Calculated properties

BaO6Sb2 (space group P-31m), +0.8% biaxial strain in the (0001) plane by GGA-PBEsol → cell volume per atom 16 Å³/atom [lab value: unstrained BaO6Sb2 (P-31m): volume = 15.59 Å³/atom (294 K, diffraction)]
CdGe2O4Zn (space group Cm) by rev-vdW-DF2 → cell volume per atom 13 Å³/atom
ZrSiO4 (space group P2) by GGA-PBEsol → cell volume per atom 16 Å³/atom [lab value: ZrSiO4 (I41/amd): volume = 10.86 Å³/atom (diffraction)]
Ni5P3Sr (space group Cmcm) by GGA-PBE → cell volume per atom 14 Å³/atom
SnZnTe2 (space group P-6m2) by r2SCAN+rVV10+SOC → cell volume per atom 37 Å³/atom
Zn2SeTe (space group P3m1) by PBEsol+U → cell volume per atom 25 Å³/atom
zinc-blende AlP (space group F-43m), -0.8% uniaxial strain along [110] by GGA-PBEsol → cell volume per atom 20 Å³/atom
Nb2AsP (space group Imm2), +0.5% uniaxial strain along [100] by GGA-PBE → cell volume per atom 17 Å³/atom
TiVO4 (space group Cm), -1.2% biaxial strain in the (010) plane by GGA-PBE → cell volume per atom 12 Å³/atom
zinc-blende GeSi (space group F-43m), -1.6% biaxial strain in the (001) plane by Tersoff (force field) → cell volume per atom 21 Å³/atom
GeSe2 (space group P-3m1) by DFT-LDA → cell volume per atom 21 Å³/atom
GeNbSi3Ti3 (space group Pm) by PET-OMAD-S (machine-learned potential) → cell volume per atom 15 Å³/atom
Ag2Nb3S6Te (space group Amm2) by GGA-PBEsol → cell volume per atom 19 Å³/atom
LaBi5Al2O12 (space group Cm) by SevenNet-0 (machine-learned potential) → cell volume per atom 15 Å³/atom
Al2Cu9Ru (space group P-3m1), at 7.5 GPa by GGA-PBEsol → cell volume per atom 12 Å³/atom
In2CS (space group P3m1) by rSCAN → cell volume per atom 21 Å³/atom
AlGa4P5 (space group R3m) by vdW-DF-C09 → cell volume per atom 21 Å³/atom
wurtzite MgSe (space group P63mc) by PET-MAD-S 1.6+D3(BJ) (machine-learned potential) → cell volume per atom 26 Å³/atom
C7GeSi8 (space group Pm) by GGA-PBE → cell volume per atom 12 Å³/atom
HgY (space group R-3m) by DFT-LDA → cell volume per atom 26 Å³/atom [lab value: HgY (Pm-3m): volume = 24.92 Å³/atom (diffraction)]
CuLi2NaSe4Ti (space group P-42m) by PET-MAD-S 1.6 (machine-learned potential) → cell volume per atom 25 Å³/atom
Ge2Ni (space group Cmce), -1% biaxial strain in the (001) plane by vdW-DF-cx → cell volume per atom 15 Å³/atom
SnO2 (space group C2/c) by rigid-ion Morse (force field) → cell volume per atom 17 Å³/atom [lab value: SnO2 (P42/mnm): volume = 11.92 Å³/atom (diffraction)]
HfNb4C2N3 (space group R3m) by GGA-PBE → cell volume per atom 11 Å³/atom
BaPbHf2O6 (space group P4/mmm), -0.8% biaxial strain in the (001) plane by PET-OMAD-S (machine-learned potential) → cell volume per atom 14 Å³/atom
demicheleite-(Br) (BiBrS) (space group Pnma), -1.5% biaxial strain in the (100) plane by PBE+D3(BJ) → cell volume per atom 26 Å³/atom [lab value: unstrained BiBrS (Pnma): volume = 26.00 Å³/atom (diffraction)]
TiNbO4 (space group P-4m2) by SevenNet-0 (machine-learned potential) → cell volume per atom 10 Å³/atom
FeO3V (space group R3c), -1.5% biaxial strain in the (0001) plane by GGA-PBEsol (remark: doubtful) → cell volume per atom 10 Å³/atom
Sn2SeTe (space group P4/mmm), +1.5% biaxial strain in the (100) plane by GGA-PBEsol → cell volume per atom 29 Å³/atom
HfS3Se3Sn2 (space group Cm) by rev-vdW-DF2 → cell volume per atom 25 Å³/atom
HfLi8O6 (space group R-3), -2.4% biaxial strain in the (11-20) plane by GGA-PBEsol → cell volume per atom 8 Å³/atom
zinc-blende CdSe by MACE-MPA-0 (machine-learned potential) → cell volume per atom 30 Å³/atom [lab value: CdSe (P63mc): volume = 28.05 Å³/atom (diffraction)]